Computed values

Crystal  Space group  Case  measured  Theory  Remark  Result
PbGeSSe  Pmn21  +3% shear strain between [001] and [100]  -  DFT-HSE06  -  calculated min. direct gap 0.771 eV
TiPtSi  F-43m  -  -  GW (G0W0@PBE)  -  calculated VBM–CBM gap 1.29 eV
ordered Sr$_{0.5}$Ca$_{0.5}$HfO$_3$  P4/mmm  -  -  SevenNet-0 (machine-learned potential)  -  lowest Γ-point phonon frequency excluding acoustic modes (imaginary reported as negative) -129.5 cm-1
β-CuCl  -  +1% biaxial strain in the (0001) plane  unstrained CuCl (F-43m): band gap = 3.4 eV  GFN1-xTB (tight binding)  -  calculated min. direct gap 1.788 eV
KThCuS$_3$  Cmcm  -  -  r2SCAN+D4+SOC  -  effective mass of electrons 1.02 m₀
YAlO$_3$  Imma  -  YAlO3 (P63/mmc): volume = 12.34 Å³/atom (diffraction)  MACE-MPA-0 (machine-learned potential)  -  volume 10.4 Å^3/atom
In$_6$P$_3$As$_2$Sb  P-4m2  -  -  DFT-PBEsol  -  a-axis lattice constant 4.284 Å; cell parameter along the c axis 18.16 Å; volumetric mass density 5.249 g/cm³; mean nearest-neighbor separation 2.599 Å; shortest Sb nearest-neighbour distance 2.765 Å; maximum first-shell bond length around antimony 2.765 Å
ordered Sr$_{0.5}$Ba$_{0.5}$ZrO$_3$  Fm-3m  -  -  DFT-PBE  -  total energy with respect to the Amm2-ordered phase 3.081 meV/atom
ordered Mg$_{0.5}$Zn$_{0.5}$O  P3m1  -3% uniaxial strain along [0001], other dimensions held  -  DFT-PBEsol  -  energy difference ΔE with respect to the unstrained lattice 5.911 meV/atom; σ$_{uniaxial}$ (tensile > 0) -4.873 GPa
Au3Cu4  Imm2  -  -  EAM (force field)  doubtful: it relaxed to a cell whose proportions differ from the given one's by over 8%  polycrystalline shear modulus in the Voigt-Reuss-Hill approximation 42.30 GPa; Young's modulus E in the Hill approximation 118.4 GPa; ν (Hill average) 0.400; speed of sound (longitudinal, polycrystalline) 4.164 km s⁻¹; polycrystalline shear wave velocity 1.702 km s⁻¹; elastic Debye temperature θ$_D$ 239.6 K
Mg$_3$CTe  Pm-3m  -  -  DFT-r2SCAN  -  volume 17.8 Å^3/atom
Zr4As5P3  Pm  -  -  PET-OMAD-S (machine-learned potential)  -  lowest Γ-point phonon frequency excluding acoustic modes (imaginary reported as negative) 93.14 cm-1